Calculated properties

Task: estimate the DFT-PBEsol result for B4N3P in Cm.
Answer: volume per atom 7.2 Å³/atom

Task: estimate the DFT-PBEsol result for AgAl5 in P4/mmm.
Answer: volume per atom 16.2 Å³/atom

Q: What does hybrid DFT (HSE06) give for Ca2SiSr in P4/mmm?
A: The volume per atom is 34.8 Å³/atom.

Q: What does CAM-B3LYP+SOC give for Al4AsPSb2 in R3m?
A: The volume per atom is 25.3 Å³/atom.

When F3In (R-3c) is measured, the volume is 15.19 Å³/atom (diffraction).
Q: What does DFT-PBEsol give for F3In in R-3c?
A: The volume per atom is 15.2 Å³/atom.

Task: estimate the SCAN+rVV10 result for Ge3S5Se in Cm ((001)-plane biaxial strain: +3%).
Answer: volume per atom 21.2 Å³/atom

Task: estimate the MACE-MPA-0 (machine-learned potential) result for ZrHfNb2N4 in P3m1.
Answer: volume per atom 11.3 Å³/atom

Q: What does hybrid DFT (HSE06) give for Cd2MgO4Zn in R3m?
A: The volume per atom is 14.0 Å³/atom.

Task: estimate the r²SCAN+SOC result for GaSr in C2/m.
Answer: volume per atom 34.2 Å³/atom

Task: estimate the PET-MAD-S 1.6 (machine-learned potential) result for ZnPbAsSb in Cc.
Answer: volume per atom 29.6 Å³/atom

Task: estimate the DFT (r2SCAN) result for Cd5HgS6 in P31m.
Answer: volume per atom 25.5 Å³/atom

Q: What does DFT-PBEsol give for As2Ba3In2P2 in C2?
A: The volume per atom is 30.3 Å³/atom.

Task: estimate the HSEsol+SOC result for Al4As4InSb in R3m ((11-20)-plane biaxial strain: -0.5%).
Answer: volume per atom 24.5 Å³/atom

Task: estimate the PET-OMat-S (machine-learned potential) result for Be2Zn2S3Te in Amm2 (at 4 GPa).
Answer: volume per atom 18.3 Å³/atom

Task: estimate the r²SCAN+D3(BJ) result for AsAuKRb in Amm2.
Answer: volume per atom 30.3 Å³/atom

Q: What does MS-PBEl give for AgCoIrNi in Pmm2 (+1% axial strain in the [010] direction)?
A: The volume per atom is 13.7 Å³/atom.